Simulation summary

hexagonal lanthanum(III) chloride, neutral missing La atom, 24 atoms/cell by r²SCANh => calculated widest DOS gap near the Fermi level EF 4.626 eV, calculated highest occupied to lowest unoccupied eigenvalue gap 0.356 eV, total magnetic moment per cell 3 μB, max. atomic spin moment ms 0.410 μB; vs measured: undoped LaCl3 (P63/m): band gap 7.0 eV
orthorhombic AlYPAs (Pmm2, no. 25) by LDA => calculated widest DOS gap near the Fermi level EF 0.469 eV, calculated highest occupied to lowest unoccupied eigenvalue gap 0.469 eV
Cd5SSe4 (Cm) by WC => calculated widest DOS gap near the Fermi level EF 0.494 eV, calculated highest occupied to lowest unoccupied eigenvalue gap 0.494 eV
orthorhombic zirconium oxide (ZrO2) (Pnma, no. 62) by PBE0@PBE => calculated widest DOS gap near the Fermi level EF 7.000 eV, calculated highest occupied to lowest unoccupied eigenvalue gap 7.000 eV; vs measured: ZrO2 (phase not stated): band gap 5.8 eV